Simulation summary

* Ba5Cr5O14 in P-3m1, no. 164, substitutional W impurity at the Cr site (site 3 of 3), 1 in 5: r²SCAN (remark: not the ground state; doubtful) substitution energy 0.48 eV
* GdPdTl(10-10) slab in P-62m, no. 189, 6.7 Å film: HSE (remark: doubtful: it includes the strain energy of another functional's geometry) surface energy 1.20 J/m2
* TiNb2WAl12 in Cmm2, no. 35, neutral C interstitial defect, 48-atom cell, from the pure elements: optB88-vdW (remark: doubtful: it includes the strain energy of another functional's geometry) formation energy 1.33 eV
* BaS3 (barium trisulfide) in Aea2, no. 41, substitutional Bi impurity at the S site (5-fold site), 1 in 24: HSE calculated widest gap near the Fermi level 0.942 eV, calculated gap between filled and empty levels 0.942 eV, net spin moment of the cell 1 μB, largest spin moment on one atom 0.224 μB; vs experiment: BaS3 (P-421m): optical gap 2.6 eV (give or take 0.1, at room temperature, from a Tauc plot of transmittance, on a polycrystalline film)
* Li2IrCl6 in R-3: optPBE-vdW net magnetic moment 0.11 μB/atom
* Li6SnSi2F18 in P3: SevenNet-l3i5+D3(BJ) (machine-learned potential) formation energy -3.07 eV/atom
* La2LuScO6 in P-6m2, F substituting for O (next to 3 Lu), 1 in 24: r²SCAN (remark: doubtful: the cell, or its vacuum, may be too small for this result) substitution energy 0.81 eV
* RhSn2 in I4/mcm: r²SCAN density of states within about 0.4 eV of the Fermi level 0.370 states/eV per atom